Calculated properties

WSi (P4/nmm), (001) surface, 11.2 Å film; DFT-PBEsol; vacuum work function 4.33 eV
La3Pd4 (R-3), Ba substituting for La, 1 in 12; r²SCAN+SOC (remark: doubtful: it includes the strain energy of another functional's geometry); substitutional energy 0.90 eV
Ti₂TaNbAl₁₁Hg (P4/mmm); BLYP; electronic DOS in a window of about ±0.4 eV centered on the Fermi energy 0.444 states/eV per atom
scandium orthotantalate (Pmn2₁), P-on-O substitution (P_O) (site 2 of 4), 1 out of 16; r²SCANh; calculated widest band gap in the vicinity of the Fermi level 2.031 eV; calculated occupied-unoccupied gap 2.031 eV; total spin magnetic moment of the cell 1 μB; largest local spin magnetic moment μ_spin 0.509 μB
La₂Au₄Ga₃Si (C222), In-on-Au substitution (In_Au) (site 1 of 3), 1 out of 12; vdW-DF3-opt2; electronic DOS in a window of about ±0.4 eV centered on the Fermi energy 0.469 states/eV per atom
Ruddlesden–Popper Sr3Ti2O7 (I4/mmm), Mg substituting for Ti, 1 in 8; optB88-vdW; total spin magnetic moment of the cell 2 μB; largest local spin magnetic moment μ_spin 0.294 μB
2H-tungsten(IV) sulfide, isolated sheet, 2-layer slab; DFT (LDA); electron affinity χ 3.80 eV; vs lab value: WS2 (R3m): electron affinity = 3.62 eV (film, 1 layer, inverse photoemission with UPS)
Sc₃As₂Se(001) surface (Immm), slab thickness = 11.5 Å; DFT-r2SCAN; vacuum work function 3.88 eV
Y₄Ir₂Pd(101̄1) surface (R3̄m), slab thickness = 8.2 Å; rVV10; electronic DOS in a window of about ±0.2 eV centered on the Fermi energy 0.851 states/eV per atom
Au₂AgZn(110) surface (P4/mmm), slab thickness = 10.4 Å; DFT-r2SCAN; mean NN distance 2.707 Å; film thickness measured between the outermost atomic centers 8.876 Å; shortest interatomic distance 2.625 Å
Cd₃ZnSTe₃ (Amm2), neutral antisite Zn on the S sublattice (Zn_S), vs. pure elements, 32 atoms/cell; DFT-PBEsol; formation energy 3.10 eV
CaTi2O4-type magnesium aluminium oxide, Zn-on-Mg substitution (Zn_Mg), 1 out of 6; MS-PBEl (remark: doubtful: it includes the strain energy of another functional's geometry); substitutional energy 3.18 eV